Computed values

r²SCAN predicts that tetragonal BaCrRuH₆ in P4₂/mmc, tetragonal has a heat of formation of -0.28 eV/atom.
r2SCAN+rVV10 predicts that monoclinic Sr₃Cd₂As₄ in C2/m, monoclinic has an average volume per atom of 26.4 Å3/atom.
HSE predicts that monoclinic Ba₃Zn₂S₅ in P2₁/m, monoclinic has a computed VBM–CBM gap of 2.89 eV.
r2SCAN+rVV10 predicts that tetragonal K₃N in P4/mmm, tetragonal has an average volume per atom of 43.5 Å3/atom. In the lab, K3N (P63/mcm) shows a volume of 49.98 Å³/atom (diffraction).